First-principles data

Task: estimate the PBE0 result for CsSrLaF6 in P-6.
Answer: energy of formation -3.9 eV per atom

Task: estimate the r2SCAN result for Lu5Si3 in P63/mcm.
Answer: energy of formation -0.8 eV per atom

Q: What does r2SCAN+rVV10 give for Ba4GaI3 in P2/c?
A: The energy of formation is -1.3 eV per atom.

Q: What does r2SCAN give for Zr5Si3B in P63/mcm?
A: The energy of formation is -0.9 eV per atom.

Task: estimate the r2SCAN+rVV10 result for Sr2Pd in C2/m.
Answer: energy of formation -0.4 eV per atom

Q: What does r2SCAN+rVV10 give for SrPd2Bi2 in P21/m?
A: The energy of formation is -0.6 eV per atom.

Task: estimate the r2SCAN result for Ba3CoO5 in P4/ncc.
Answer: energy of formation -2.4 eV per atom

Q: What does r2SCAN give for HfTi2N in Cmmm?
A: The energy of formation is -1.1 eV per atom.

Task: estimate the r2SCAN result for Ca5Ge2N6 in C2/c.
Answer: energy of formation -0.9 eV per atom

Task: estimate the r2SCAN result for PdAsS in P213.
Answer: energy of formation -0.4 eV per atom

Q: What does r2SCAN give for 3R-silver cobalt oxide (spin-unpolarized)?
A: The energy of formation is -1.0 eV per atom.

Task: estimate the r2SCAN+U result for Bi5Fe2O12 in C2/m.
Answer: energy of formation -1.3 eV per atom

Q: What does r2SCAN give for MgBe2P2 in P-3m1?
A: The energy of formation is -0.6 eV per atom.

Q: What does r2SCAN+U give for Zn3MnS4 in I-42m?
A: The energy of formation is -1.0 eV per atom.

Task: estimate the HSE06 result for La2O(CN2)2 in C2/c.
Answer: energy of formation -1.3 eV per atom

Task: estimate the HSE06 result for TmCu3S3 in R-3.
Answer: energy of formation -1.0 eV per atom

Q: What does r2SCAN+rVV10 give for SrCaSn in Pnma?
A: The energy of formation is -0.8 eV per atom.

Task: estimate the r2SCAN result for chalcopyrite lithium gallium telluride in I-42d.
Answer: energy of formation -0.7 eV per atom

Task: estimate the r2SCAN+rVV10 result for CsLa3Te4 in P63/mmc.
Answer: energy of formation -1.8 eV per atom

Q: What does r2SCAN give for Sc2OSe2 in C2/m?
A: The energy of formation is -2.6 eV per atom.

Task: estimate the r2SCAN+rVV10 result for breyite (calcium metasilicate).
Answer: energy of formation -3.3 eV per atom
In experiments on it, the formation enthalpy is -1635 kJ/mol, or -3.389 eV/atom (298 K, Kubaschewski's thermochemical tables).

Q: What does r2SCAN give for ordered TiSb0.5P0.5 in P63/mmc?
A: The energy of formation is -1.0 eV per atom.

Q: What does r2SCAN give for Ti4BN2 in Cmcm?
A: The energy of formation is -1.4 eV per atom.

Task: estimate the r2SCAN result for Tb2NiSi2 in C2/m.
Answer: energy of formation -0.9 eV per atom